Within MACE-MPA-0 (machine-learned potential), CoNi2Ru in P3m1 is found to have a Hill-averaged shear modulus G_H of 102.6 GPa, a polycrystalline Young's modulus (Hill) of 264.4 GPa, an elastic constant C11 of 376.8 GPa, an elastic constant C12 of 166.0 GPa, an elastic constant C13 of 110.0 GPa and an elastic constant C33 of 356.3 GPa.

CdCl₂ in R3̄m (at the lattice parameters of CdBr₂) was studied in rev-vdW-DF2, where its Hill-averaged shear modulus G_H equals 4.27 GPa, its polycrystalline Young's modulus (Hill) equals 10.19 GPa, its elastic constant C11 equals 35.48 GPa, its elastic constant C12 equals 12.73 GPa and its elastic constant C13 equals -0.77 GPa.

Sr₃Ga₃Si₂TaO₁₄ in P321 was studied in r²SCAN, where its Hill-averaged shear modulus G_H equals 50.71 GPa, its polycrystalline Young's modulus (Hill) equals 131.2 GPa, its elastic constant C11 equals 158.5 GPa, its elastic constant C12 equals 68.12 GPa and its elastic constant C13 equals 75.92 GPa.

Hf₃As₄ in I4̄3d was studied in PET-OMat-S (machine-learned potential), where its Hill-averaged shear modulus G_H equals 50.35 GPa, its polycrystalline Young's modulus (Hill) equals 132.5 GPa, its elastic constant C11 equals 199.1 GPa, its elastic constant C12 equals 80.64 GPa, its elastic constant C44 equals 45.18 GPa and its Poisson's ratio (Voigt–Reuss–Hill average) equals 0.316.

CrTiCN in Cm was studied in MACE-MPA-0 (machine-learned potential), where its Hill-averaged shear modulus G_H equals 130.6 GPa, its polycrystalline Young's modulus (Hill) equals 329.4 GPa, its Poisson's ratio (Voigt–Reuss–Hill average) equals 0.261, its aggregate compressional wave velocity V_P equals 8.220 km s⁻¹, its transverse wave speed c_T in a polycrystalline solid equals 4.677 km s⁻¹ and its Debye temperature (elastic) equals 751.1 K.

Ti₃CoSi₃Ge in Pm was studied in PET-OMat-S (machine-learned potential), where its Hill-averaged shear modulus G_H equals 61.19 GPa and its polycrystalline Young's modulus (Hill) equals 160.2 GPa.

HgMg₂SeTe₂ in I4̄m2 was studied in PET-OMAD-S (machine-learned potential), where its Hill-averaged shear modulus G_H equals 10.86 GPa, its polycrystalline Young's modulus (Hill) equals 29.84 GPa, its elastic constant C11 equals 58.51 GPa, its elastic constant C12 equals 27.55 GPa, its elastic constant C13 equals 35.43 GPa and its elastic constant C33 equals 42.41 GPa.

Within SevenNet-l3i5 (machine-learned potential), Ti₅AlSiC₃ in R3m is found to have a Hill-averaged shear modulus G_H of 87.21 GPa, a polycrystalline Young's modulus (Hill) of 221.3 GPa, an elastic constant C11 of 280.1 GPa, an elastic constant C12 of 105.7 GPa, an elastic constant C13 of 95.12 GPa and an elastic constant C33 of 285.2 GPa.

AuO₂ in I4₁/amd was studied in MACE-MPA-0 (machine-learned potential), where its Hill-averaged shear modulus G_H equals 13.23 GPa, its polycrystalline Young's modulus (Hill) equals 38.14 GPa, its relative energy E_rel (reference: Fd3̄m structure) equals 47.12 meV per atom, its Poisson's ratio (Voigt–Reuss–Hill average) equals 0.441, its aggregate compressional wave velocity V_P equals 3.794 km s⁻¹ and its transverse wave speed c_T in a polycrystalline solid equals 1.232 km s⁻¹.

ordered ZrSSe₀.₂₅Te₀.₇₅ in R3m was studied in PET-MAD-S 1.6 (machine-learned potential), where its Hill-averaged shear modulus G_H equals 22.35 GPa, its polycrystalline Young's modulus (Hill) equals 55.96 GPa, its elastic constant C11 equals 74.28 GPa, its elastic constant C12 equals 24.08 GPa, its elastic constant C13 equals 18.92 GPa and its elastic constant C33 equals 66.87 GPa.

MgCdSSe in R3m was studied in PET-OMAD-S (machine-learned potential), where its Hill-averaged shear modulus G_H equals 36.52 GPa, its polycrystalline Young's modulus (Hill) equals 93.42 GPa, its elastic constant C11 equals 119.2 GPa, its elastic constant C12 equals 43.98 GPa, its elastic constant C13 equals 47.52 GPa and its elastic constant C33 equals 118.3 GPa.

TlAlPAs in Pmm2 was studied in GGA-PBE (remark: doubtful), where its Hill-averaged shear modulus G_H equals 30.03 GPa, its polycrystalline Young's modulus (Hill) equals 76.46 GPa, its Poisson's ratio (Voigt–Reuss–Hill average) equals 0.273, its aggregate compressional wave velocity V_P equals 4.207 km s⁻¹, its transverse wave speed c_T in a polycrystalline solid equals 2.351 km s⁻¹ and its Debye temperature (elastic) equals 263.8 K.

When MgO (cubic, Fm-3m) is measured, the shear modulus is 128 GPa (polycrystal, 293 K). When MgO (phase not stated) is measured, the Young's modulus is 310 GPa (single crystal, 298 K, whisker, along whisker axis). Within LDA, zinc-blende MgO is found to have a Hill-averaged shear modulus G_H of 47.49 GPa, a polycrystalline Young's modulus (Hill) of 127.2 GPa, an elastic constant C11 of 158.2 GPa, an elastic constant C12 of 118.7 GPa and an elastic constant C44 of 84.20 GPa.

Within PET-OMAD-S+D3(BJ) (machine-learned potential), Bi₆Te₅Se in P3m1 is found to have a Hill-averaged shear modulus G_H of 18.27 GPa, a polycrystalline Young's modulus (Hill) of 48.20 GPa, an elastic constant C11 of 66.96 GPa, an elastic constant C12 of 24.53 GPa, an elastic constant C13 of 39.84 GPa and an elastic constant C33 of 57.82 GPa.

CuAlO2 in P3m1 was studied in SevenNet-0 (machine-learned potential), where its Hill-averaged shear modulus G_H equals 25.09 GPa, its polycrystalline Young's modulus (Hill) equals 70.26 GPa, its elastic constant C11 equals 184.0 GPa, its elastic constant C12 equals 106.9 GPa, its elastic constant C13 equals 85.94 GPa and its elastic constant C33 equals 144.1 GPa.

cubic ScN was studied in GGA-PBE, where its Hill-averaged shear modulus G_H equals 156.2 GPa, its polycrystalline Young's modulus (Hill) equals 371.3 GPa, its elastic constant C11 equals 387.0 GPa, its elastic constant C12 equals 105.0 GPa, its elastic constant C44 equals 167.2 GPa and its Poisson's ratio (Voigt–Reuss–Hill average) equals 0.189.

Measurements on CrN (Fm-3m) find a Young's modulus of 400 GPa (298 K). Measurements on CrN (Fm-3m) find a C11 of 540 GPa (film, X-ray diffraction strain analysis of a polycrystalline coating) and a Poisson's ratio of 0.22 (film). Within MACE-MPA-0 (machine-learned potential), rock-salt CrN (remark: not the ground state) is found to have a Hill-averaged shear modulus G_H of 37.54 GPa, a polycrystalline Young's modulus (Hill) of 103.7 GPa, an elastic constant C11 of 320.0 GPa, an elastic constant C12 of 58.11 GPa, an elastic constant C44 of 10.40 GPa and a Poisson's ratio (Voigt–Reuss–Hill average) of 0.381.

Within SevenNet-0 (machine-learned potential), PbCaSn2O6 in P4/mmm is found to have a Hill-averaged shear modulus G_H of 79.97 GPa, a polycrystalline Young's modulus (Hill) of 204.1 GPa, an elastic constant C11 of 284.7 GPa, an elastic constant C12 of 85.65 GPa, an elastic constant C13 of 84.95 GPa and an elastic constant C33 of 288.6 GPa.

KGeI₃ in Pm3̄m was studied in PET-MAD-S 1.6 (machine-learned potential), where its Hill-averaged shear modulus G_H equals 10.98 GPa, its polycrystalline Young's modulus (Hill) equals 27.54 GPa, its elastic constant C11 equals 45.06 GPa, its elastic constant C12 equals 5.42 GPa, its elastic constant C44 equals 7.24 GPa and its Poisson's ratio (Voigt–Reuss–Hill average) equals 0.254.

Within GGA-PBE, ordered AlP₀.₅As₀.₅ in P3m1 is found to have a Hill-averaged shear modulus G_H of 43.03 GPa, a polycrystalline Young's modulus (Hill) of 108.1 GPa, an elastic constant C11 of 136.9 GPa, an elastic constant C12 of 48.65 GPa and an elastic constant C13 of 34.36 GPa.

ordered Mg₀.₇₅Hg₀.₂₅F₂ in C2/m was studied in SevenNet-l3i5 (machine-learned potential), where its Hill-averaged shear modulus G_H equals 33.72 GPa and its polycrystalline Young's modulus (Hill) equals 88.53 GPa.

Within RPBE, NaAu2N in P4/mmm (remark: doubtful) is found to have a Hill-averaged shear modulus G_H of 18.99 GPa, a polycrystalline Young's modulus (Hill) of 50.92 GPa, an elastic constant C11 of 148.9 GPa, an elastic constant C12 of 70.60 GPa, an elastic constant C13 of 9.63 GPa and an elastic constant C33 of 66.99 GPa.

Within rigid-ion Morse (force field), ordered Sn₀.₅Si₀.₅O₂ in P3̄m1 is found to have a Hill-averaged shear modulus G_H of 26.78 GPa, a polycrystalline Young's modulus (Hill) of 73.23 GPa, an elastic constant C11 of 120.9 GPa, an elastic constant C12 of 64.17 GPa, an elastic constant C13 of 70.33 GPa and an elastic constant C33 of 201.4 GPa.

Within GFN1-xTB (tight binding), Sn2Ge3Si3 in P3m1 is found to have a Hill-averaged shear modulus G_H of 17.89 GPa, a polycrystalline Young's modulus (Hill) of 49.19 GPa, an elastic constant C11 of 85.82 GPa, an elastic constant C12 of 57.51 GPa, an elastic constant C13 of 43.93 GPa and an elastic constant C33 of 132.4 GPa.

Within PET-OMat-S (machine-learned potential), MnFePtNi5 in Pmm2 is found to have a Hill-averaged shear modulus G_H of 92.80 GPa, a polycrystalline Young's modulus (Hill) of 235.7 GPa, a Poisson's ratio (Voigt–Reuss–Hill average) of 0.270, an aggregate compressional wave velocity V_P of 5.299 km s⁻¹, a transverse wave speed c_T in a polycrystalline solid of 2.974 km s⁻¹ and a Debye temperature (elastic) of 432.1 K.

Within MACE-MPA-0 (machine-learned potential), MgAl₂HfO₆ in P3̄m1 is found to have a Hill-averaged shear modulus G_H of 62.04 GPa, a polycrystalline Young's modulus (Hill) of 166.0 GPa, an elastic constant C11 of 254.6 GPa, an elastic constant C12 of 110.8 GPa, an elastic constant C13 of 155.7 GPa and an elastic constant C33 of 186.7 GPa.

Within PET-OMAD-S (machine-learned potential), HfMoN₂ in P4/mmm (at the lattice parameters of TiMoN₂) is found to have a Hill-averaged shear modulus G_H of 173.2 GPa, a polycrystalline Young's modulus (Hill) of 461.6 GPa, an elastic constant C11 of 682.1 GPa, an elastic constant C12 of 509.4 GPa, an elastic constant C13 of 186.7 GPa and an elastic constant C33 of 1012 GPa.

Ge₃C in P4̄m2 was studied in GGA-PBEsol, where its Hill-averaged shear modulus G_H equals 63.22 GPa, its polycrystalline Young's modulus (Hill) equals 157.1 GPa, its elastic constant C11 equals 169.8 GPa, its elastic constant C12 equals 64.59 GPa, its elastic constant C13 equals 65.67 GPa and its elastic constant C33 equals 182.8 GPa.

Zr₃SiC₄ in P4̄3m was studied in SevenNet-l3i5 (machine-learned potential), where its Hill-averaged shear modulus G_H equals 37.77 GPa, its polycrystalline Young's modulus (Hill) equals 103.9 GPa, its elastic constant C11 equals 171.3 GPa, its elastic constant C12 equals 123.1 GPa, its elastic constant C44 equals 51.08 GPa and its Poisson's ratio (Voigt–Reuss–Hill average) equals 0.376.

Within GGA-PBEsol, NaCdSb in P4/nmm is found to have a Hill-averaged shear modulus G_H of 12.55 GPa, a polycrystalline Young's modulus (Hill) of 33.13 GPa, an elastic constant C11 of 68.42 GPa, an elastic constant C12 of 9.90 GPa and an elastic constant C13 of 17.61 GPa.

tetradymite-type Bi₂Se₂Te was studied in rVV10, where its Hill-averaged shear modulus G_H equals 21.07 GPa, its polycrystalline Young's modulus (Hill) equals 53.24 GPa, its elastic constant C11 equals 75.60 GPa, its elastic constant C12 equals 23.67 GPa and its elastic constant C13 equals 25.73 GPa.

SrLa in P6̄m2 was studied in PET-MAD-S 1.6 (machine-learned potential), where its Hill-averaged shear modulus G_H equals 9.36 GPa, its polycrystalline Young's modulus (Hill) equals 23.44 GPa, its relative energy E_rel (reference: Cmmm structure) equals -4.71 meV per atom, its Poisson's ratio (Voigt–Reuss–Hill average) equals 0.252, its aggregate compressional wave velocity V_P equals 2.528 km s⁻¹ and its transverse wave speed c_T in a polycrystalline solid equals 1.456 km s⁻¹.